First-principles data

formula; symmetry; case; functional; remark; result; experiment
W₃Ti₅C₄; #160; -0.5% (0001) biaxial strain; PBEsol; -; "density of states within about 0.4 eV of the Fermi level 0.673 states/eV per atom; energy relative to the unstrained cell 0.822 meV/atom; mean in-plane stress, positive in tension -2.064 GPa"; -
w-boron nitride; #186; -; PET-OMat-S+D3(BJ) (machine-learned potential); -; formation energy -1.35 eV/atom; formation enthalpy = -263.2 kJ/mol (powder, 298.15 K, fluorine bomb calorimetry)
MgK₂O₂; #71; -; PBE; -; volume 18.9 Å³/atom; -
Zr₂SrBaO₆; #38; uniaxial ε_[001] = +1%, ε_⊥ = 0; PBEsol; -; "energy relative to the unstrained cell 0.937 meV/atom; uniaxial stress, positive in tension 2.418 GPa"; -
sinoite (disilicon dinitride oxide); -; -1.2% (010) biaxial strain; PBEsol; -; volume 11.8 Å³/atom; unstrained Si2N2O (Cmc21): volume = 11.76 Å³/atom (diffraction)
ordered AlP₀.₅As₀.₅; #115; +2.4% (001) biaxial strain; optB86b-vdW; -; volume 22.4 Å³/atom; -
K₆CTe; #187; -; r2SCAN; doubtful; density of states within about 0.2 eV of the Fermi level 0.363 states/eV per atom; -
PtNi; #3; -1.6% uniaxial deformation along [001]; PBE; -; "lattice constant a 4.575 Å; lattice constant b 5.415 Å; lattice constant c 4.556 Å; density 15.72 g/cm³; mean distance to the nearest neighbour 2.628 Å; shortest distance from Ni to its first shell of neighbours 2.617 Å"; -